Computed values

With HSE06, we obtain for defect chalcopyrite MnGa2S4 a theoretical band gap of 3.26 eV. Experiment gives MnGa2S4 (I-4) a band gap of 3.47 eV (single crystal, in the basal plane, spectroscopic ellipsometry).
Calculations on BaTiAsPS8 (#143) with GLLB-SC (remark: doubtful) yield a mean electron mass of 2.07 electron masses.
Calculations on NiAg2In4 (R-3m) with r2SCAN yield a density of 8.014 g/cm³, a mean distance to the nearest neighbour of 2.681 Å, a lattice constant a of 4.258 Å, a lattice constant c of 29.04 Å and a mean distance from the Ag site to its 8 nearest neighbours of 2.862 Å.
Calculations on the lanthanum platinum phosphide LaPt5P (#123) with PET-OMat-S (machine-learned potential) yield an elastic constant C44 of 17.73 GPa, a Poisson's ratio (Hill average) of 0.398, a longitudinal speed of sound in a polycrystal of 3.680 km/s, a transverse speed of sound in a polycrystal of 1.516 km/s and an elastic Debye temperature of 196.5 K.
With AM05, we obtain for the rubidium hafnium chloride Rb2HfCl6 (#148) (remark: doubtful: it includes the strain energy of another functional's geometry) an energy of formation of -1.94 eV per atom.
With r2SCAN, we obtain for ordered Cd0.75Zn0.25S0.125Se0.875 (#156) (biaxial ε∥ = +3%, (0001) plane) an energy relative to the unstrained cell of 12.94 meV/atom and a mean in-plane stress, positive in tension of 2.493 GPa.
Calculations on Ag2ScGaSSe3 (#1) with PBEsol (remark: without LO-TO splitting) yield a top optical phonon of 350 cm⁻¹.
With SG4, we obtain for ordered In0.2Ga0.8P0.6Sb0.4 (#160) a volume of 24.3 Å³ per atom.
With PBEsol, we obtain for BeNaAgSiSe4 (#82) (ε = -2.4% along [110], all other strain components zero) a lowest optical phonon at the zone centre (negative if imaginary) of 31.12 cm⁻¹, a mean electronic relative permittivity of 6.960 and a long-wavelength refractive index (mean over directions) of 2.638.
Calculations on the titanium iridium platinum germanide Ti4IrPt3Ge4 (#215) with PBEsol yield an energy of formation of -0.83 eV per atom.
With OFR2, we obtain for Pb5Ge4Si3 (#156) (in the Sn5Ge4Si3 lattice) a density of states within about 0.4 eV of the Fermi level of 0.251 states/eV per atom.
Calculations on antiperovskite Ca3SnO (#221) with PBEsol (remark: doubtful) yield a lowest optical phonon at the zone centre (negative if imaginary) of 115.6 cm⁻¹.